- ZrTiO₄ (zirconium titanate) [No. 11]: GLLB-SC calculated min. direct gap 5.578 eV; vs measured: ZrTiO4 (alloy, Pbcn): band gap = 3.65 eV (diffuse reflectance at room temperature)
- In₂GaAl₂As₅ [No. 160], (112̄0) surface, thickness t = 8.3 Å: AM05 calculated min. direct gap 1.437 eV
- B1 lead telluride: LAK calculated min. direct gap 1.183 eV; vs measured: smallest direct gap = 0.32 eV (rocksalt, 300 K)
- orthorhombic tridymite (silica) [No. 20], (110) surface, thickness t = 4.4 Å: HSE06@PBE calculated min. direct gap 7.452 eV; vs measured: bulk SiO2 (P42/mnm): optical gap = 8.75 eV (single crystal, 290 K, optical absorption threshold)
- Si₂CO₂ [No. 119], two-dimensional (2D) nanosheet, layer count 3: HSE06@PBE calculated min. direct gap 4.053 eV
- w-boron nitride [No. 186], (112̄0) surface, thickness t = 5.1 Å: PBE calculated min. direct gap 3.927 eV; vs measured: BN (hexagonal layered, P63/mmc): smallest direct gap = 6.36 eV (film, 300 K, photocurrent excitation spectroscopy)
- In2GaP2As [P3m1], (11-20) surface, 8.2 Å film: HSE03 calculated min. direct gap 1.820 eV
- GaAl₂P₂N [No. 44]: PBE0@PBE calculated min. direct gap 2.228 eV
- Li₂ClF [No. 123], (110) surface, thickness t = 9.5 Å: HSE06@PBE (remark: doubtful: the cells may differ in a second way, such as a distortion that only some of them made, so their differences needn't come from the stated change) calculated min. direct gap 7.691 eV
- LiSi₂N₃ [No. 36], (110) surface, thickness t = 13.8 Å: HSE06@PBE calculated min. direct gap 5.282 eV
- rock salt zinc oxide: PBEsol calculated min. direct gap 2.216 eV; vs measured: ZnO (P63mc): band gap = 3.44 eV
- Te₅Se [No. 3]: PBE calculated min. direct gap 0.279 eV
- Ge₂Sc₂S₅ [No. 164], two-dimensional (2D) nanosheet, layer count 2: rev-vdW-DF2 calculated min. direct gap 0.962 eV
- Sc₂InGaO₆ [No. 164], (101̄0) surface, thickness t = 8.7 Å: HSE06 calculated min. direct gap 3.579 eV
- BaHfN₂ [No. 160], (112̄0) surface, thickness t = 3.6 Å: HSE06 calculated min. direct gap 1.873 eV; vs measured: bulk BaHfN2 (P4/nmm): smallest direct gap = 2.18 eV (298 K, diffuse reflectance)
- ZrSnS₄ [No. 10], two-dimensional (2D) nanosheet, 1-layer: HSE06 calculated min. direct gap 1.796 eV
- wurtzite InN [P63mc], (11-20) surface, 9.0 Å film: PBEsol calculated min. direct gap 0.405 eV; vs measured: bulk InN (wurtzite, P63mc): band gap = 0.7 eV (298 K, approximate)
- HfTiO₄ (hafnium titanate), (001) surface slab, roughly 7 angstroms thick, using the ordered phase's crystallographic axes, outermost oxygen atoms replaced by tellurium: optB86b-vdW+U calculated min. direct gap 0.880 eV
- cubic lithium sulfide, (110) surface, thickness t = 10.1 Å: rSCAN calculated min. direct gap 3.861 eV
- Ta2O5 [Pmmn]: PBE0@PBE calculated min. direct gap 5.278 eV; vs measured: Ta2O5 (Amm2): band gap = 4.0 eV (powder, diffuse reflectance)
- GaAlPSb [No. 160], (112̄0) surface, thickness t = 4.1 Å: LDA calculated min. direct gap 1.645 eV
- wurtzite ZnS [P63mc], (10-10) surface, 13.3 Å film: PBE0@PBE calculated min. direct gap 4.045 eV; vs measured: bulk ZnS (2H, P63mc): band gap = 3.91 eV (2 K, gap at Gamma)
- MgHfN₂ [No. 122], (110) surface, thickness t = 8.6 Å: HSE06@PBE calculated min. direct gap 2.421 eV
- CuPt-ordered AlGaAs₂ [No. 160], (112̄0) surface, thickness t = 8.1 Å: HSE06@PBE calculated min. direct gap 2.009 eV
- Ga₂AlBAs₄ [No. 156], (112̄0) surface, thickness t = 3.8 Å: r²SCAN calculated min. direct gap 1.721 eV
- MgSn5O6 [Pm], sheet, 1 layer: HSE06@PBE calculated min. direct gap 3.698 eV
- Ga₂AlAs₃ [No. 44], (100) surface, thickness t = 8.1 Å: PBEsol calculated min. direct gap 1.206 eV
- Ga₂Al₃As₂Sb₃ [No. 8], (010) surface, thickness t = 4.3 Å: PW91 calculated min. direct gap 1.563 eV
- RbGaF₄, (100) surface slab, approximately 7 Å thick, indexed in the unit cell of the ordered structure: PBE calculated min. direct gap 5.572 eV
- In₃GaSe₄ [No. 8], two-dimensional (2D) nanosheet, layer count 2: PBEsol+D3(BJ) calculated min. direct gap 1.041 eV
- orthorhombic lanthanum lutetium oxide, (001) surface, thickness t = 5.8 Å: PBEsol calculated min. direct gap 3.118 eV; vs measured: bulk LaLuO3 (perovskite, Pnma): optical gap = 5.6 eV
- 2H-germanium carbide, (101̄0) surface, film thickness: 5.6 Å, termination: H: PBEsol calculated min. direct gap 2.920 eV